Calculated properties

revTPSS run on ZrRhPt (P63/mmc) finished: volume = 16 Å³ per atom
SCAN run on MnRhSiTi (F-43m) finished: volume = 13 Å³ per atom
PBEsol run on Sn2YZn (P4/mmm) finished: volume = 22 Å³ per atom
HSE06 run on Hf2ZrMoN4 (Pmmm) finished: volume = 11 Å³ per atom
MACE-MPA-0+D3(BJ) (machine-learned potential) run on ordered LiTlS0.5Te0.5Se (P1) finished: volume = 27 Å³ per atom
rVV10 run on MoTe2 (P6_3mc) finished: volume = 27 Å³ per atom; vs observed: MoTe2 (P63/mmc): volume = 24.96 Å³/atom (diffraction)
r2SCAN run on AuBa2Sr (P4/mmm) finished: volume = 45 Å³ per atom
LDA run on Bi2OS2 (Ibam) finished: volume = 21 Å³ per atom
optB88-vdW run on Ba2SrSc (P4mm) finished: volume = 47 Å³ per atom
HSE06+D3 run on O1-NiO2 finished: volume = 10 Å³ per atom
r2SCAN run on O7Y2Zr2 (C2/m) finished: volume = 16 Å³ per atom
PBEsol run on CrZr4 (R-3m) finished: volume = 20 Å³ per atom
HSE06+D3(BJ) run on t-Se, uniaxial strain ∥ [0001]: +1% finished: volume = 25 Å³ per atom; vs observed: unstrained Se (P3221): volume = 27.10 Å³/atom (diffraction)
PBEsol run on B2Ga2P3Sb (R3m) finished: volume = 17 Å³ per atom
r2SCAN run on Ba4SeS3I4 (C2) finished: volume = 38 Å³ per atom
LDA run on PbS2Sn (R3m) finished: volume = 25 Å³ per atom
PET-MAD-S 1.6 (machine-learned potential) run on WMoN (P4/nmm) finished: volume = 12 Å³ per atom
HISS run on ClIRb (Cm) finished: volume = 47 Å³ per atom
PET-OMat-S (machine-learned potential) run on HfRuGa5 (P4/mmm) finished: volume = 17 Å³ per atom
r2SCAN run on ordered ZnS0.25Se0.75 (P-43m), at p = 6 GPa finished: volume = 20 Å³ per atom
LDA run on Ag2LaY3 (P4/mmm) finished: volume = 25 Å³ per atom
GFN1-xTB (tight binding) run on ordered Ge0.75Si0.25 (P3m1), (0001) biaxial strain, ε = +2% finished: volume = 24 Å³ per atom
LDA run on Cu4S4Ti (I-42m) finished: volume = 16 Å³ per atom
SevenNet-l3i5 (machine-learned potential) run on Cu2MgO4Si (C2/m) finished: volume = 11 Å³ per atom
HSE06+D3 run on C2HgN2S2 (C2/m) finished: volume = 21 Å³ per atom; vs observed: volume = 20.12 Å³/atom (diffraction)
PET-OMAD-S+D3(BJ) (machine-learned potential) run on beta-TaNO (P21/c) finished: volume = 10 Å³ per atom; vs observed: volume = 10.66 Å³/atom (diffraction)
r2SCAN run on Cd3Mg2O6Zn (C2) finished: volume = 17 Å³ per atom
vdW-DF-cx run on Ba2ZrTiN4 (P4mm) finished: volume = 17 Å³ per atom
HSE06 run on NNbO2Sr (P4mm) finished: volume = 14 Å³ per atom
SOGGA run on F6K3Zn (P-1) finished: volume = 16 Å³ per atom
HSE06 run on GdScO3 (Pnma), +2% uniaxial strain along [100] finished: volume = 13 Å³ per atom; vs observed: unstrained GdScO3 (Pnma): volume = 12.47 Å³/atom (diffraction)
rVV10 run on P4Se3 (Pnma) finished: volume = 27 Å³ per atom